First-principles data

Calculations on C12F8AuN5O3 in C2 with rVV10 yield a lowest zone-centre optic mode frequency (negative when imaginary) of 29.70 cm-1.
Calculations on Sc3CoIn in P6_3/mmc (-2.4% [1-100] uniaxial strain, lateral dimensions fixed) with r²SCAN-L yield a mean density of states in a window of roughly ±0.2 eV centred on EF of 0.922 states/eV per atom.
Calculations on hexagonal WC (+1.5% (11-20) biaxial strain) with PET-MAD-S 1.6 (machine-learned potential) yield an E_strain of 11.00 meV/atom and an average in-plane stress (tensile positive) of 11.06 GPa.
With HSE06, we obtain for Pb3Se4 in C2/m a calculated bandgap energy of 0.00 eV.
Calculations on UMn2Ge2 in I4/mmm (+2.4% (001) biaxial strain) with MACE-MPA-0 (machine-learned potential) yield an average volume per atom of 16.8 Å^3/atom. In the lab, unstrained UMn2Ge2 (I4/mmm) shows a volume of 17.12 Å³/atom (diffraction).
With PBEsol, we obtain for CdCoF5 in Immm (shear strain of +3.6% between the [010] and [001] directions) (remark: doubtful: two programs disagree under PBEsol) a spin polarization ratio near the Fermi energy of -86.45 %.
With HSE06, we obtain for CuAgB2Se4 in I-4 (+1% (001) biaxial strain) a lattice parameter along the a axis of 5.597 Å, a c lattice constant of 9.290 Å, a volumetric mass density of 5.808 g/cm^3, a ⟨dNN⟩ of 2.196 Å, a distance from copper to the closest atom in its first coordination shell of 2.497 Å and a longest center-to-vertex distance in the Cu coordination polyhedron of 2.497 Å.
With r2SCAN, we obtain for Sc2Pb in P4/nmm (keeping the Sc2Sb lattice) a mean density of states in a window of roughly ±0.2 eV centred on EF of 0.560 states/eV per atom.
Calculations on Co2Ag3Al2 in C2/m with WC yield a mean density of states in a window of roughly ±0.2 eV centred on EF of 0.682 states/eV per atom.
Calculations on HfTi2O6 in C2/m with PBEsol+DMFT yield a maximum long-time d-shell magnetic moment in the paramagnetic phase of 0.000 μB and a largest equal-time local magnetic moment of any d shell of 1.167 μB.
With HSE06, we obtain for ordered Mo0.5W0.5Co2Ni in Cmmm (-1.2% (010) biaxial strain) a calculated bandgap energy of 0.00 eV.
Calculations on Ca3GeO in Imma (+2.25% [010] uniaxial strain, lateral dimensions fixed) with HSE06 yield a ⟨dNN⟩ of 2.529 Å, a distance from calcium to the closest atom in its first coordination shell of 2.368 Å and a longest center-to-vertex distance in the Ca coordination polyhedron of 2.423 Å.
Calculations on Co4NiPt4Cu in Cm with r2SCAN yield a mean density of states in a window of roughly ±0.2 eV centred on EF of 0.814 states/eV per atom, a spin polarization ratio near the Fermi energy of -60.42 % and a largest local magnetic moment (spin contribution) of 2.150 μB.
With LDA (VWN), we obtain for AuCu3-type USn3 (remark: not the ground state; doubtful) a spin polarization ratio near the Fermi energy of 44.74 % and a largest local magnetic moment (spin contribution) of 1.036 μB.
Calculations on MgZn5O6 in C222 (ε_biax = +1.6% in the (010) plane, all other strains zero) with PBEsol yield a calculated bandgap energy of 0.92 eV.
With r2SCAN, we obtain for Nb2SC MAX phase in P63/mmc a lattice parameter along the a axis of 3.323 Å, a c lattice constant of 11.54 Å, a volumetric mass density of 6.918 g/cm^3 and a ⟨dNN⟩ of 2.311 Å. When it is measured, a = 3.299 Å (293 K, powder XRD).
With LDA, we obtain for A15 V3Ir (remark: doubtful) a mean density of states in a window of roughly ±0.2 eV centred on EF of 0.713 states/eV per atom.
Calculations on YPt2Ni in P4/mmm with BEEF-vdW yield a single-crystal elastic constant C12 of 103.2 GPa, a single-crystal elastic constant C13 of 113.3 GPa, a single-crystal elastic constant C33 of 217.4 GPa, a single-crystal elastic constant C44 of 77.28 GPa, a largest local magnetic moment (spin contribution) of 0.346 μB and a Poisson's ratio (Voigt–Reuss–Hill average) of 0.300.
Calculations on Li2LaSbTe3S in Pm with HSE06 yield an average volume per atom of 28.3 Å^3/atom.
With HSE06, we obtain for Ti3AlC2 in P63/mmc (-1% biaxial strain in the (11-20) plane) a mean density of states in a window of roughly ±0.4 eV centred on EF of 0.221 states/eV per atom, an E_strain of 3.245 meV/atom and an average in-plane stress (tensile positive) of -4.257 GPa.
With LDA (VWN), we obtain for L12 Fe3Ga (-1.5% [111] uniaxial strain) a total magnetic moment per atom of 1.67 μ_B/atom.
With r²SCAN+rVV10, we obtain for Ni5CdP in P4/mmm a calculated bandgap energy of 0.00 eV.
Calculations on CuAuAgIn in F-43m (keeping the PdAuAgIn lattice) with r2SCAN yield a ⟨dNN⟩ of 2.832 Å and a Cu-site bond length averaged over the 8 nearest neighbours of 2.832 Å.
With r²SCAN-L, we obtain for Ta8Co in I4/mmm (-3% (001) biaxial strain) a mean density of states in a window of roughly ±0.2 eV centred on EF of 0.842 states/eV per atom.
Calculations on Cd5ZnS2Te4 in Cm with Stillinger-Weber (force field) yield a Voigt–Reuss–Hill shear modulus of 24.89 GPa, a polycrystalline Young's modulus (Hill) of 64.19 GPa, a Poisson's ratio (Voigt–Reuss–Hill average) of 0.290, a longitudinal acoustic velocity (polycrystalline average) of 3.876 km s⁻¹, a polycrystalline shear wave velocity of 2.109 km s⁻¹ and a Debye temperature from elastic constants of 226.1 K.
Calculations on 6H hexagonal perovskite Ba3SrTa2O9 (+2.4% (0001) biaxial strain) with HSE06 yield a calculated bandgap energy of 5.52 eV.
With HSE06, we obtain for NiCu2Al4 in Cmmm (keeping the IrCu2Al4 lattice) a calculated bandgap energy of 0.00 eV.
With PBEsol, we obtain for SbPS2Se2 in P1 an average volume per atom of 25.5 Å^3/atom.
Calculations on MgMn2Rh3 in P4/mmm with LAK yield a R at 589 nm of 54.33 %, a refractive index at 589 nm of 2.581, an extinction coefficient κ (λ = 589 nm) of 3.127, a refractive index at 193 nm of 0.930 and an extinction coefficient κ (λ = 193 nm) of 2.110.
With r2SCAN, we obtain for W2Mo8AlNi in P-1 an average volume per atom of 15.2 Å^3/atom.
With r²SCAN+D3(BJ), we obtain for GeSeS in P-4m2 a calculated bandgap energy of 0.35 eV.
With PBEsol, we obtain for KVCl6 in F-43m (-2% uniaxial strain along [111]) (remark: doubtful) an electron effective mass m* of 1.50 m_0.